First-principles data

## GdV6Ge4Si2 [P6/mmm]
PBE+U results
lattice constant a: 5.248 Å
lattice constant c: 8.382 Å

## TiRu2IrO8 [P2/m], +0.8% uniaxial strain along [100]
DFT-PBE results
lattice constant a: 4.594 Å
lattice constant b: 3.109 Å
lattice constant c: 9.075 Å
density: 7.305 g/cm³
mean distance to the nearest neighbour: 1.978 Å
shortest distance from Ru to its first shell of neighbours: 1.963 Å

## cubic zirconium nitride
rSCAN results
density of states within about 0.2 eV of the Fermi level: 0.323 states/eV per atom
mean Fermi velocity: 10.49 10⁵ m/s
shear modulus (Hill average): 159.8 GPa
Young's modulus (Hill average): 399.5 GPa
elastic constant C11: 566.2 GPa
elastic constant C12: 116.0 GPa
expt.: shear modulus 159 GPa (NaCl type), Young's modulus 510 GPa (fcc), C11 471 GPa (rock salt), C12 88 GPa (295 K, neutron scattering)

## Mg4LaCo [P-62m]
DFT-PBE results
volume: 22.5 Å³/atom

## WNbS3Te [P-6m2]
optB88-vdW results
remark: doubtful: it includes the strain energy of another functional's geometry
energy of formation: -0.82 eV/atom

## HfSiC2 [R3m]
PET-OMat-S (machine-learned potential) results
volume: 13.4 Å³/atom

## InAlTe3 [P6_3/mmc]
DFT-PBEsol results
calculated band gap: 0.00 eV

## AuNiSn2 [P-6m2], -1.2% biaxial strain in the (0001) plane
DFT-PBE results
strain normal to the (0001) plane: 1.222 %

## NaInSe2 [R-3m], -1.2% uniaxial strain along [1-100]
DFT-PBEsol results
lattice constant a: 3.940 Å
lattice constant c: 20.97 Å
density: 5.186 g/cm³
mean distance to the nearest neighbour: 2.807 Å
shortest distance from Na to its first shell of neighbours: 2.998 Å
longest distance from Na to its first shell of neighbours: 3.005 Å
expt.: unstrained NaInSe2 (R-3m): a = 3.972, c = 20.89 Å (powder, X-ray diffraction)

## AgInAsCl [P3m1]
DFT (LDA) results
remark: without LO-TO splitting
top optical phonon: 244 cm-1

## Mg2Zn3O5 [R3m], -0.8% biaxial strain in the (0001) plane
PET-OMat-S (machine-learned potential) results
volume: 12.2 Å³/atom

## Sc6In2CN [Fm-3m]
DFT (r2SCAN) results
density of states within about 0.2 eV of the Fermi level: 0.343 states/eV per atom

## In2GaP2As [Imm2]
DFT-PBEsol results
volume: 24.4 Å³/atom

## NaZn2 [P6/mmm]
DFT-PBEsol results
lowest optical phonon at the zone centre (negative if imaginary): 71.94 cm⁻¹

## ThSi2 [I41/amd]
LDA (VWN) results
calculated band gap: 0.00 eV
expt.: band gap 0 eV (ThSi2 type (tI12), a metal, no gap)

## Mg3SnGe2Si2N8 [P1]
DFT-PBE results
volume: 12.4 Å³/atom

## InGa3Se2S2 [P3m1]
MACE-MPA-0+D3(BJ) (machine-learned potential) results
remark: without LO-TO splitting
top optical phonon: 311 cm-1

## SnSe, sheet, +4.5% biaxial strain in its plane
revPBE results
remark: doubtful: the k-points may have missed a band edge, or a crossing of bands
calculated band gap: 1.19 eV

## WP2 (tungsten diphosphide) [P6_3/mmc]
DFT-PBE results
lattice constant a: 3.386 Å
lattice constant c: 10.14 Å
density: 8.108 g/cm³
mean distance to the nearest neighbour: 2.260 Å
expt.: WP2 (phase not stated): density 9.17 g/cm³ (X-ray)

## TaCu [Pm-3m], started as P4/mmm
ADP (force field) results
shear modulus (Hill average): 126.8 GPa
Young's modulus (Hill average): 341.3 GPa
energy relative to the CuPt type structure: -147.4 meV/atom
Poisson's ratio (Hill average): 0.346

## rock-salt lithium chloride [Fm-3m], +1.5% biaxial strain in the (110) plane
DFT-PBEsol results
density: 2.125 g/cm³
mean distance to the nearest neighbour: 2.540 Å
shortest distance from Cl to its first shell of neighbours: 2.540 Å
longest distance from Cl to its first shell of neighbours: 2.568 Å
strain normal to the (110) plane: -0.787 %
expt.: unstrained LiCl (Fm-3m): density 2065 kg/m³

## CrTiCN [R3m], +1% biaxial strain in the (0001) plane
PET-OMat-S (machine-learned potential) results
remark: not the ground state
volume: 9.5 Å³/atom

## Ga2AlAsSb2 [Imm2], -3% biaxial strain in the (001) plane, other dimensions held
MS2 results
calculated band gap: 0.63 eV

## MgInAlO4 [Imma], +2% uniaxial strain along [001]
BLYP results
volume: 12.1 Å³/atom

## cubic rubidium hexafluorosilicate [Fm-3m], +0.5% uniaxial strain along [001]
DFT-PBEsol results
volume: 16.5 Å³/atom

## Li2MnCoAs2 [P-4m2], +1.2% biaxial strain in the (001) plane
revTPSS results
remark: doubtful
net moment: 0.30 μB/atom

## WS2, sheet, +3% biaxial strain in its plane
PET-MAD-S 1.6 (machine-learned potential) results
lowest optical phonon at the zone centre (negative if imaginary): 252.9 cm⁻¹

## AgBiCr2O8 [I-4], +1.8% shear strain between [100] and [001]
PET-MAD-S 1.6 (machine-learned potential) results
energy relative to the unstrained cell: -0.078 meV/atom
shear stress: 0.329 GPa

## YGaAl2O6 [Pm]
RPBE results
mean electron mass: 0.42 m_e

## CuBr2, sheet
DFT (LDA) results
work function: 6.34 eV

## In3Al3P3Sb2As [Amm2]
PET-MAD-S 1.6 (machine-learned potential) results
volume: 25.9 Å³/atom

## 14H-silicon carbide
DFT-PBE results
remark: doubtful: the k-points may have missed a band edge, or a crossing of bands
mean electron mass: 0.47 m_e
expt.: SiC (phase not stated): electron mass 0.6 m_e (mean value)